Within DFT-r2SCAN, AlSb (P63/mmc) (-1% biaxial strain in the (0001) plane) is found to have a cell volume per atom of 23.1 Å3/atom. In the lab, unstrained AlSb (F-43m) shows a volume of 28.86 Å³/atom (diffraction).
Within HISS, LaGdLu2Co4Si4 (Imm2) (remark: doubtful: the cell isn't fully relaxed) is found to have a cell volume per atom of 18.4 Å3/atom.
LiTl4F5 (I4/m) was studied in SevenNet-0+D3(BJ) (machine-learned potential), where its cell volume per atom equals 18.2 Å3/atom.
Within MACE-MPA-0 (machine-learned potential), Mg2TaPt3 (P4/mmm) is found to have a cell volume per atom of 16.0 Å3/atom.
Within DFT-r2SCAN, LaNiN (P42/mmc, tetragonal) is found to have a cell volume per atom of 16.4 Å3/atom.
Within DFT-HSE06, V2Si (I4/mcm) is found to have a cell volume per atom of 12.9 Å3/atom.
Within PBE0+SOC, Cd2Hg3Te5 (R3m, rhombohedral) is found to have a cell volume per atom of 35.0 Å3/atom.
lead hafnate (R3m, rhombohedral) was studied in PET-OMat-S+D3(BJ) (machine-learned potential), where its cell volume per atom equals 14.3 Å3/atom. In experiments on PbHfO3 (Pbam), the volume is 13.97 Å³/atom (diffraction).
As4S5 (P21/m) was studied in PET-MAD-S 1.6+D3(BJ) (machine-learned potential), where its cell volume per atom equals 25.3 Å3/atom. In the lab, it shows a volume of 25.17 Å³/atom (diffraction).
YNbN2 (P63/mmc, hexagonal) ((0001)-plane biaxial strain: +1.5%) was studied in PET-OMAD-S (machine-learned potential), where its cell volume per atom equals 12.2 Å3/atom.
Within DFT-PBEsol, RbCrS2 (R3m) (-2% biaxial strain in the (10-10) plane) is found to have a cell volume per atom of 20.2 Å3/atom.
GaAl3As3Sb (P3m1) (-2.4% biaxial strain in the (0001) plane) was studied in B1WC, where its cell volume per atom equals 23.1 Å3/atom.
Within DFT-PBEsol, ZrRuAu2 (P4/mmm, tetragonal) is found to have a cell volume per atom of 16.5 Å3/atom.
CdMg2S2Se (R3m, rhombohedral) (at 8 GPa) was studied in DFT-HSE06, where its cell volume per atom equals 22.1 Å3/atom.
InAl2PAs2 (Imm2, orthorhombic) (at 1 GPa) was studied in PET-MAD-S 1.6+D3(BJ) (machine-learned potential), where its cell volume per atom equals 23.1 Å3/atom.
Within r2SCAN+SOC, BaMg2Cu2 (I4/mmm, tetragonal) (uniaxial strain ε = +0.75% along [001]) is found to have a cell volume per atom of 23.6 Å3/atom.
black orthorhombic cesium lead iodide was studied in CHGNet 0.3.0+D3(BJ) (machine-learned potential), where its cell volume per atom equals 44.2 Å3/atom. As measured, it has a volume of 47.46 Å³/atom (295 K, diffraction).
Nb2NiPt3 (C2) was studied in DFT-r2SCAN, where its cell volume per atom equals 15.2 Å3/atom.
Within PET-MAD-S 1.6 (machine-learned potential), Zn4SeSPo2 (I-4, tetragonal) (uniaxial strain ε = +2% along [110]) is found to have a cell volume per atom of 26.0 Å3/atom.
Within DFT (LDA), MgCdO2 (I-42d, tetragonal) is found to have a cell volume per atom of 13.3 Å3/atom.
HfTiSi2O8 (I-4m2) was studied in DFT-r2SCAN, where its cell volume per atom equals 10.3 Å3/atom.
Ba2CN2I2 (C2/m) was studied in DFT-PBEsol, where its cell volume per atom equals 28.8 Å3/atom.
Within DFT-HSE06, MoWS6 (C2/m) is found to have a cell volume per atom of 19.0 Å3/atom.
Pt5Pd (P2/m, monoclinic) was studied in PET-OMat-S (machine-learned potential), where its cell volume per atom equals 15.5 Å3/atom.